First-principles data

[DFT-PBE] tetragonal VIr, +1.5% biaxial strain in the (001) plane (remark: doubtful): energy relative to the unstrained cell = 7.107 meV/atom
[PBEsol+D3(BJ)] hexagonal CsMgCl3 (P63/mmc), +1% biaxial strain in the (0001) plane, other dimensions held: computed smallest direct gap = 5.377 eV; vs experimental value: unstrained CsMgCl3 (P63/mmc): band gap = 8.5 eV
[PBE0@PBE] Ag6STeI2 (C2), -2.25% uniaxial strain along [001], other dimensions held: computed band gap = 2.0 eV
[DFT-PBEsol] rock-salt scandium monoselenide: volume = 20 Å³/atom; vs experimental value: volume = 20.09 Å³/atom (diffraction)
[DFT-r2SCAN] Ti3Mo3Ga4 (Amm2): density of states within about 0.2 eV of the Fermi level = 0.362 states/eV per atom
[DFT-PBEsol] GaAlP2 (Cm): density = 3.247 g/cm³, mean distance to the nearest neighbour = 2.360 Å, lattice constant a = 12.79 Å, lattice constant b = 3.858 Å, lattice constant c = 10.91 Å, β of the conventional cell = 115.2 °
[DFT-PBEsol] InNbO4 (indium orthoniobate) (P-4m2): energy of formation = -2.2 eV/atom
[DFT-PBEsol] KLaSn2O6 (P4/mmm): bulk modulus = 157 GPa